{"compound": "HfTa3C4", "space_group": "Cmmm", "method": "DFT-PBEsol", "magnetic moment [Bohr magnetons per atom]": 0.0}
{"compound": "SrSn3O4", "space_group": "P-62c", "method": "DFT-r2SCAN", "magnetic moment [Bohr magnetons per atom]": 0.0}
{"compound": "CdZn2Te3", "space_group": "Imm2", "method": "DFT-r2SCAN", "magnetic moment [Bohr magnetons per atom]": 0.0}
{"compound": "KMgAs", "space_group": "P4/nmm", "method": "r2SCAN+rVV10", "magnetic moment [Bohr magnetons per atom]": 0.0}
{"compound": "inverse Heusler Co2FeAl", "space_group": "F-43m", "expt.": "Co2FeAl (Fm-3m): saturation moment per atom = 1.175 μB (polycrystal, 10 K, M-H loop)", "method": "DFT-r2SCAN", "magnetic moment [Bohr magnetons per atom]": 1.4}
{"compound": "PbSc2Te4", "space_group": "Pnma", "method": "r2SCAN+rVV10", "magnetic moment [Bohr magnetons per atom]": 0.0}
{"compound": "Cu3Si", "space_group": "P63/mmc", "method": "DFT-r2SCAN", "magnetic moment [Bohr magnetons per atom]": 0.0}
{"compound": "MgFe2Mo2O8Cl2", "space_group": "C2/m", "method": "DFT-r2SCAN", "magnetic moment [Bohr magnetons per atom]": 0.0}